crystal, symmetry, case, theory, remark, result, observed
CaPt4Si2, P42/mnm, (221) surface, r2SCAN, -, surface energy 1.39 J/m2, -
L10 FePd, -, "double counting: fixed, kelvin: 600", "r2SCAN+DMFT at 600 K with a fixed double counting, paramagnetic", -, paramagnet's gap by DMFT 0.0 eV; paramagnet's largest lasting local moment along one axis by DMFT 2.71 μB; largest instantaneous local moment along one axis by DMFT 2.88 μB, -
Dy2Mo2O7 pyrochlore, -, "j: 0.25, double counting: following, bands: pbesol, kelvin: 600", "PBEsol+DMFT at 600 K with J = 0.25 eV, paramagnetic", 4f levels left out; 4f moments left out, "paramagnet's gap by DMFT 0.0 eV; mass enhancement by DMFT 2.36; electronic heat capacity coefficient γ by DMFT, per formula unit 59.9 mJ/(mol K²); paramagnet's largest lasting local moment along one axis by DMFT 1.18 μB; largest instantaneous local moment along one axis by DMFT 1.86 μB", "Dy2Mo2O7 (Fd-3m): band gap = 0.17 eV (single crystal, 10 K, optical conductivity)"
Ti2SiN, P63/mmc, compare: mixture, LDA, -, volume in LDA 11.75 Å³ per atom; formation energy in LDA -1.486 eV per atom, -
NiAs-type MnSe, P63/mmc, (10-11) surface, r2SCAN, -, surface energy 0.58 J/m2, -
Mn3Pt7, No. 12, -, r2SCAN, -, net magnetic moment 0.00 μB/atom, -
TiSn2O6 (2 1 0), No. 136, -, r2SCAN, may be polar, surface energy 1.40 J/m2, -
AgZn2AlTe4, I-42m, -, r2SCAN+rVV10, -, formation energy -0.46 eV/atom, -
Co6Si2B, No. 189, -, r2SCAN, -, shear modulus 100 GPa; Young's modulus 263 GPa, -
Ca3SbN, Pm-3m, -, r2SCAN+rVV10, -, density 3.78 g/cm³; energy above competing phases -136 meV/atom; cohesive energy 4.18 eV/atom, -
K2Cu(CO3)2, Fdd2, transition: Curie, "HSE06 fit to orders, Monte Carlo", -, Curie temperature by the fit to orders in HSE06 5 K, -
coesite (SiO2), No. 15, (1 3 -1)-oriented surface, r2SCAN, -, surface energy 2.09 J/m2, "SiO2 (amorphous): mean surface energy = 0.259 J/m² (296 K, surface in air, HF solution calorimetry)"
ordered In1.5Ga0.5O3, No. 148, -, DD-RSH-CAM with spin-orbit coupling, -, calculated excess of the least direct gap over the band gap by DD-RSH-CAM 0.09 eV, -
pyroxene CaMnGe2O6, -, -, PBEsol+DMFT at 600 K, -, "magnetic ions' share of the states at the poorer edge of the gap by DMFT, taken as 0 if there is no gap or a wide band sets it 0.00 %; mean lasting moment of the Mn atoms by DMFT 4.84 μB", -
Sc2(SeO3)2(SeO4), No. 14, -, r2SCAN+rVV10, -, volume 14.4 Å³/atom, "volume = 14.50 Å³/atom (298 K, diffraction)"
NaAgCdSe2, No. 156, -, AFQMC on cohesion (with the RPA's size correction), -, cohesive energy by AFQMC 2.74 eV per atom; share of the cohesive energy that comes from correlation 42 %, -